Computed values

Sn2SeS3 (R-3m, #166) (-1.2% (0001) biaxial strain) was studied in GGA-PBEsol, where its volume equals 23.5 Å³ per atom.
ZrNbSe4 (I-4m2, #119) was studied in r²SCAN, where its density of states within about 0.2 eV of the Fermi level equals 0.484 states/eV per atom, its Drude plasma energy (mean over directions) equals 2.518 eV, its Drude plasma energy (in the basal plane) equals 2.871 eV, its Drude plasma energy (along c) equals 1.596 eV, its resistivity times mean free path, ρλ (mean over directions) equals 28.90 10⁻¹⁶ Ω m² and its resistivity times mean free path, ρλ (in the basal plane) equals 22.47 10⁻¹⁶ Ω m².
La3CuAl3Ge2 (P-62m) was studied in PET-MAD-S 1.6 (machine-learned potential) (remark: without LO-TO splitting), where its top optical phonon equals 260 cm⁻¹.
Zn2GeSiP4 (I-42m, #121) was studied in GGA-PBEsol, where its volume equals 19.2 Å³ per atom.
SnHfO3 (P21/m) was studied in TPSS, where its hole mass (harmonic mean over directions) equals 1.098 m_e.
WMoRhPt (Pmmm) was studied in MACE-MPA-0 (machine-learned potential), where its volume equals 15.2 Å³ per atom.
Mg2Te3O (P21, #4) was studied in r²SCAN, where its density equals 4.396 g/cm³, its mean distance to the nearest neighbour equals 2.344 Å, its lattice constant a equals 6.847 Å, its lattice constant b equals 5.475 Å, its lattice constant c equals 9.016 Å and its β of the conventional cell equals 90.41 °.
Within HSE, Sc3As2 (R-3m, #166) is found to have a volume of 22.4 Å³ per atom. In the lab, Sc3As2 (Pnma) shows a volume of 20.49 Å³/atom (diffraction).
Within GGA-PBEsol, Sr2TiRuO6 (I4/m, #87) (pressure: 10 GPa) is found to have a volume of 11.3 Å³ per atom.
Rb2NaZnF6 (Fm-3m) was studied in WC (remark: doubtful: the average over energy may be far from the value at the Fermi level itself, and can even change the other way), where its density of states within about 0.2 eV of the Fermi level equals 0.860 states/eV per atom.
MgLaSn2 (P4/mmm, #123) was studied in optB88-vdW, where its density of states within about 0.2 eV of the Fermi level equals 0.558 states/eV per atom.
Within r2SCAN+SOC, BaLaAgS3 (Cmcm, #63) ([001] axis strained by +3%, remaining dimensions unchanged) is found to have a theoretical band gap of 2.19 eV.
Fe2Sb (P4/nmm, #129) was studied in WC, where its density of states within about 0.4 eV of the Fermi level equals 0.809 states/eV per atom, its spin polarisation near the Fermi level equals -28.54 % and its largest spin moment on one atom equals 2.517 μB.
BaSeI (Immm, #71) was studied in PBEsol+D3, where its theoretical smallest direct gap equals 2.120 eV.
Pd2B (Pnnm, #58) (-1% [001] uniaxial strain) was studied in HSE, where its lowest optical phonon at the zone centre (negative if imaginary) equals 99.53 cm⁻¹.
Within GGA-PBEsol, Cu2HgSiSeS2Te (Cm, #8) is found to have a theoretical band gap of 0.30 eV.
Within HSE, VP2 (C2/m, #12) (+1.6% [001] uniaxial strain) is found to have a volume of 13.4 Å³ per atom.
α-Sr2VO4 (I4/mmm, #139) was studied in GGA-PBEsol, where its lowest optical phonon at the zone centre (negative if imaginary) equals 123.8 cm⁻¹.
GdScO3 (Pnma, #62) (-3% [001] uniaxial strain) was studied in r²SCAN, where its lowest optical phonon at the zone centre (negative if imaginary) equals 86.95 cm⁻¹.
Within SG4, CoSn2 (I4/mcm) is found to have a density of states within about 0.2 eV of the Fermi level of 0.478 states/eV per atom.
ScIn2AlO6 (C2/m, #12) was studied in r²SCAN, where its volume equals 11.0 Å³ per atom.
Within r²SCAN, ZrAl3-type Pd3In (I4/mmm, #139) (+2% (100) biaxial strain) is found to have an energy relative to the unstrained cell of 6.646 meV/atom and a mean in-plane stress, positive in tension of 3.107 GPa.
Hf2ZrRh6Ga3 (Immm, #71) was studied in PET-MAD-S 1.6 (machine-learned potential), where its transverse speed of sound in a polycrystal equals 2.371 km/s and its elastic Debye temperature equals 318.2 K.
chalcopyrite AuInTe2 was studied in optB88-vdW, where its volume equals 35.0 Å³ per atom.
OsO4 (I-42m, #121) was studied in PET-OMat-S+D3(BJ) (machine-learned potential), where its volume equals 16.5 Å³ per atom. In experiments on OsO4 (C2), the volume is 16.43 Å³/atom (diffraction).
TiRh2Ga (P4/mmm, #123) was studied in HSE, where its theoretical band gap equals 0.00 eV.
Within revTPSS, W3Fe (Fm-3m, #225) (remark: not the ground state) is found to have a net moment of 0.47 μB per atom.
Within EAM (force field), B11 TiAg (P4/nmm, #129) (+0.8% [110] uniaxial strain) is found to have a volume of 17.7 Å³ per atom. Measurements on unstrained TiAg (P4/mmm) find a volume of 17.17 Å³/atom (diffraction).
Within PET-MAD-S 1.6+D3(BJ) (machine-learned potential), Mg2TaN3 (C2/c, #15) is found to have a lowest optical phonon at the zone centre (negative if imaginary) of 124.9 cm⁻¹, a mean lattice thermal conductivity at 300 K of 25.09 W/(m K) and a mean lattice thermal conductivity at 300 K with a single isotope of each element of 25.33 W/(m K).
RhCoP (F-43m, #216) was studied in MACE-MPA-0 (machine-learned potential) (remark: without LO-TO splitting), where its top optical phonon equals 353 cm⁻¹.
CdZn4S4Se (R3m, #160) was studied in Stillinger-Weber (force field), where its elastic constant C44 equals 26.32 GPa, its Poisson's ratio (Hill average) equals 0.334, its longitudinal speed of sound in a polycrystal equals 5.215 km/s, its transverse speed of sound in a polycrystal equals 2.603 km/s and its elastic Debye temperature equals 313.9 K.
NiRe2O8 (P-3m1) was studied in GGA-PBEsol (remark: doubtful), where its mean electron mass equals 5.57 electron masses.